Calculated properties

Compound	Space group	System	Theory	Result	experiment
WCa3O6	C2/m	uniaxial strain ∥ [100]: +1.5%	HSE06 hybrid DFT	calculated energy band gap 4.58 eV	unstrained WCa3O6 (P21/c): band gap = 3.6 eV (powder, diffuse reflectance)
ZrMoN	P4/nmm	at 8 GPa	r2SCAN meta-GGA	volume change -2.906 %	-
RuNbTa2	P4/mmm	-	r2SCAN meta-GGA	softest optical mode frequency at q = 0 (negative if unstable) 121.0 cm^-1	-
Al4Mo2Sc	I4/mmm	-	HSE06 hybrid DFT	density of states within about 0.2 eV of the Fermi energy 0.335 states/eV per atom	-
SrSbAsO6	P312	-	PET-OMAD-S+D3(BJ) (machine-learned potential)	G_H 49.69 GPa; VRH Young's modulus 129.1 GPa; C11 247.5 GPa; C12 113.3 GPa; C13 58.72 GPa; C33 112.2 GPa	-
ordered In0.5Ga0.5BN2	I-42m	uniaxial strain ∥ [001]: +0.8%	PET-OMat-S (machine-learned potential)	ΔE vs. the undeformed cell 0.571 meV per atom; σ_uniaxial (tensile > 0) 2.556 GPa	-
Ti3Nb	I4/mmm	-	DFT (PBEsol)	density of states within about 0.2 eV of the Fermi energy 1.610 states/eV per atom; average Fermi velocity 2.312 10⁵ m/s; G_H 25.00 GPa; VRH Young's modulus 70.52 GPa; C11 139.7 GPa; C12 126.0 GPa	-
ordered Ga0.8Al0.2N	R3m	-	PBEsol0	calculated E_g^dir 4.155 eV	Ga0.8Al0.2N (alloy, P63mc): optical gap = 3.88 eV (film, 298 K, n-type, on sapphire, transmission cut-off near 320 nm, optical transmission)